w-BN (P63mc), -4.5% uniaxial strain along [11-20], other dimensions held by DFT-HSE06 → theoretical energy band gap 6.23 eV; vs expt.: unstrained BN (phase not stated): band gap 6.4 eV (300 K, indirect)
AgTl3P2Se2 (P-4m2), on the lattice of AgIn3P2Se2 by DFT (LDA) → theoretical energy band gap 0.00 eV
Lu2O2Te (P-3m1), -0.5% biaxial strain in the (10-10) plane by DD-RSH-CAM+SOC → theoretical energy band gap 1.05 eV
AcLaTl2Se4 (P2/m) by LAK → theoretical energy band gap 2.28 eV
Ag2In2TeSe3 (C2) by GW (G0W0 from r2SCAN) → theoretical energy band gap 0.83 eV
Ga2C (P6_3/mmc) by HISS (remark: doubtful) → theoretical energy band gap 0.50 eV
hexagonal MoTe2 by r2SCAN+rVV10 → theoretical energy band gap 0.87 eV; vs expt.: band gap 1.0 eV (2H, indirect, bulk)
Li6AsBi (P-6m2) by HSEsol → theoretical energy band gap 0.72 eV
CsLi2As (Pmmn) by DD-RSH-CAM → theoretical energy band gap 1.78 eV
Cu2ZnSnSeTe3 (Cm), +2% biaxial strain in the (001) plane by HSEsol (remark: doubtful) → theoretical energy band gap 0.49 eV
YZrB4 (P6/mmm), 2 + 2 superlattice by DFT-r2SCAN → theoretical energy band gap 0.00 eV
half-Heusler ScNiBi (F-43m) by GW (G0W0 from PBEsol) → theoretical energy band gap 0.47 eV
BeHgZnTe3 (Imm2) by DFT-HSE06 → theoretical energy band gap 1.63 eV
Al6PAs4Sb (P3m1), on the lattice of Ga6PAs4Sb by PBEsol+D3(BJ) → theoretical energy band gap 0.54 eV
Na2ZnSiS4 (I-4) by DD-r2SCANH → theoretical energy band gap 5.43 eV
TlMgScI2Br4 (C2) by DFT-PBEsol → theoretical energy band gap 2.61 eV
2H-TaS2 (P63/mmc), +3% uniaxial strain along [1-100], other dimensions held by HSEsol+SOC → theoretical energy band gap 0.00 eV
HfSnSSe3 (Cm) by evGW0@r2SCAN → theoretical energy band gap 1.56 eV
Ir2In2B (Immm), at 3 GPa by DFT-PBEsol → theoretical energy band gap 0.00 eV
BeMgGe2As4 (I-42m) by DFT-HSE06 → theoretical energy band gap 0.47 eV
InNbO4 (Cmcm) by DFT-HSE06 → theoretical energy band gap 4.91 eV
YVSe4 (I4_1/a) by rSCAN → theoretical energy band gap 0.38 eV
triclinic CaGe2O5, -2% biaxial strain in the (100) plane by HISS → theoretical energy band gap 6.30 eV
SnGeBi2Te5 (R3m), +0.8% uniaxial strain along [1-100] by DFT-HSE06 → theoretical energy band gap 0.38 eV
CaZnBr2 (R-3m), on the lattice of CaHgBr2 by DFT-PBEsol → theoretical energy band gap 2.35 eV
BaSr5S2Se4 (C2/m) by GW (G0W0 from PBEsol) → theoretical energy band gap 3.38 eV
PbCl2F (I4/mmm) by HISS → theoretical energy band gap 1.90 eV
Li2O (Fm-3m), +0.8% biaxial strain in the (110) plane by AM05 → theoretical energy band gap 4.88 eV; vs expt.: unstrained Li2O (Fm-3m): optical gap 6.6 eV (optical absorption)
kotulskite (PdTe), -0.75% uniaxial strain along [0001] by r2SCAN+SOC → theoretical energy band gap 0.00 eV; vs expt.: unstrained PdTe (NiAs type, P63/mmc): band gap 0 eV (a metal, no gap)
In2BNAs2 (P3m1) by DFT (LDA) → theoretical energy band gap 0.00 eV
ScTi2InC (P4/mmm) by DFT-PBEsol → theoretical energy band gap 0.00 eV
CdI2-type NiO2, +1.5% uniaxial strain along [1-100], other dimensions held by HSE06+D3(BJ) → theoretical energy band gap 2.25 eV